First-principles data

As measured, unstrained WC (P-6m2) has a band gap of 0 eV (a metal, no gap). With r2SCAN, we obtain for hexagonal WC (-1.2% [1-100] uniaxial strain) a calculated VBM–CBM gap of 0.00 eV.
Calculations on Fe5 Pt3 in I-4m2 with r2SCAN yield a D_calc of 13.28 g/cm^3, an average nearest-neighbor distance ⟨dNN⟩ of 2.609 Å, an a-axis lattice constant of 3.806 Å, a unit-cell edge length c of 14.92 Å and an avg. NN distance at the Fe site (12 neighbors) of 2.666 Å.
Calculations on Se1 Sn1 Te1 Zn1 in P6_3mc with HSE06 (remark: doubtful: it includes the strain energy of another functional's geometry) yield a ΔEf of -0.42 eV per atom.
With r2SCAN+rVV10, we obtain for Al2 Ba1 O7 Sc2 in P6_3/m (at a pressure of 4.5 GPa) a hole effective mass (harmonic mean over directions) of 2.254 m₀.
Calculations on LaIrPdSb2 in P4/nmm with SevenNet-0 (machine-learned potential) yield a C44 of 8.64 GPa, a ν_VRH of 0.447, an aggregate compressional wave velocity VP of 3.664 km/s, a transverse sound velocity vt of the polycrystalline aggregate of 1.139 km/s and a θD^el of 136.3 K.
Calculations on Ag2 Ga2 S5 Zn1 in Cm with r2SCAN yield a hole effective mass (harmonic mean over directions) of 0.833 m₀.
Calculations on Hf2 O8 Pb2 Zr1 in C2/m with rSCAN yield a lowest photon energy hν with α ≥ 10 μm⁻¹ of 4.358 eV, an optical reflectivity at a wavelength of 589 nm of 14.11 %, an index of refraction n for 589 nm light of 2.203, a 589 nm extinction coefficient of 0.000, an index of refraction n for 193 nm light of 2.487 and a 193 nm extinction coefficient of 1.407.
Calculations on Hf1 Rb4 Se4 in I-42m with HSE06 yield a D_calc of 3.020 g/cm^3, an average nearest-neighbor distance ⟨dNN⟩ of 2.885 Å, an a-axis lattice constant of 8.116 Å, a unit-cell edge length c of 13.96 Å and a first-shell ⟨d⟩ at the Se site of 2.520 Å.
With HSE06, we obtain for Cu4 Ge3 Sr1 in P4/mmm a volume per atom of 17.4 A^3/atom.
Calculations on Mg3 O8 V2 Zn1 in R-3m (+1.2% [0001] uniaxial strain) with r2SCAN yield a net spin moment of 0.14 μ_B/atom.
With BEEF-vdW, we obtain for La1 Pd1 in P6_3/mmc an electronic density of states near the Fermi level (within about 0.2 eV) of 0.756 states/eV per atom and a Fermi velocity averaged over the Fermi surface of 3.712 10⁵ m/s.
With r2SCAN, we obtain for As2 Ba1 O8 V1 in C2/m (biaxially strained by +1% in the (001) plane) a calculated VBM–CBM gap of 0.62 eV.
Calculations on Hf1 Si1 in F-43m with r2SCAN yield a ΔE (vs. Pnma phase) of 1322 meV/atom.
Experiment gives Mg1 O4 V2 (I41/amd) at ambient pressure an ordered moment of 0.7 μB (for V, neutron diffraction). With r2SCAN, we obtain for Mg1 O4 V2 in I4_1/amd (at a pressure of 2.5 GPa) a maximum local spin moment of 1.748 μ_B.
With HSE06, we obtain for Cs2 S3 Si1 in C2/m (+1% [100] uniaxial strain) a calculated VBM–CBM gap of 4.06 eV.
Calculations on SnS2 in R-3m (-1.2% uniaxial strain along [1-100]) with rev-vdW-DF2 yield an elastic strain energy of 1.221 meV/atom and a tension-positive uniaxial stress of -1.321 GPa.
With r2SCAN, we obtain for NiPtBi2O8 in P2/m a net spin moment of 0.14 μ_B/atom.
Calculations on Ba2 Bi1 Li2 Sb1 in P-6m2 with PBEsol yield a volume per atom of 31.4 A^3/atom.
With MACE-MPA-0 (machine-learned potential), we obtain for SrPtO3 in Imma a bulk modulus K of 137 GPa.
Measurements on C26H16 (P-1) find a = 6.292, b = 7.673, c = 16.424 Å (single crystal, 123 K, single-crystal X-ray diffraction, on the paper's own axes). Calculations on C26H16 in P-1 (at a pressure of 1 GPa) with r2SCAN+D3(BJ) yield a lattice parameter b of 6.940 Å, a unit-cell edge length c of 15.86 Å, a D_calc of 1.569 g/cm^3, an average nearest-neighbor distance ⟨dNN⟩ of 1.158 Å, a d_min(C–first shell) of 1.082 Å and a d_max from C to its first coordination shell of 1.454 Å.
With AM05, we obtain for Al2 La1 O6 Sc1 in P4/mmm a hole effective mass (harmonic mean over directions) of 0.763 m₀.
With SOGGA, we obtain for Ag2 S3 in R-3m an electronic density of states near the Fermi level (within about 0.2 eV) of 0.466 states/eV per atom.
With MACE-MPA-0 (machine-learned potential), we obtain for Cr1 Mg1 Mo1 O6 in Cm (remark: without LO-TO splitting) a maximum zone-center phonon frequency (no LO-TO splitting) of 884 cm^-1.
With PBEsol, we obtain for Cd1 Ru4 Y6 Zn1 in P4/mmm (-0.75% [001] uniaxial strain) a volume per atom of 20.4 A^3/atom.
Calculations on Nb15Mn in Cmmm with SOGGA yield an electronic density of states near the Fermi level (within about 0.4 eV) of 1.277 states/eV per atom.
With PBEsol, we obtain for Al1 Cr2 La1 O6 in R3 (remark: not the ground state; without LO-TO splitting) a maximum zone-center phonon frequency (no LO-TO splitting) of 677 cm^-1.
With HISS, we obtain for Au1 W3 in Pm-3n a volume per atom of 15.8 A^3/atom.
Calculations on Y5ScNi2Zn4 in C2/m (+3% biaxial strain in the (001) plane, other dimensions held) with HSE12s yield a calculated VBM–CBM gap of 0.00 eV.
With HSE06, we obtain for B11 TiAu (biaxially strained by -2% in the (001) plane) an electronic density of states near the Fermi level (within about 0.2 eV) of 0.360 states/eV per atom and a Fermi velocity averaged over the Fermi surface of 6.169 10⁵ m/s.
With SevenNet-l3i5 (machine-learned potential), we obtain for Ag1 Eu1 F1 Te1 in P4/nmm a ΔEf of -1.91 eV per atom.
With HSE06+BSE, we obtain for Cd1 F4 Pb1 in P4/mmm (at a pressure of 5 GPa) a binding energy E_bind of the lowest momentum-direct exciton of 0.575 eV, an energy of the first bright exciton of 4.642 eV and a n at 589 nm including e–h interaction of 1.890.
With RPA@r2SCAN, we obtain for CClN in I4mm a ΔEf of 0.38 eV per atom.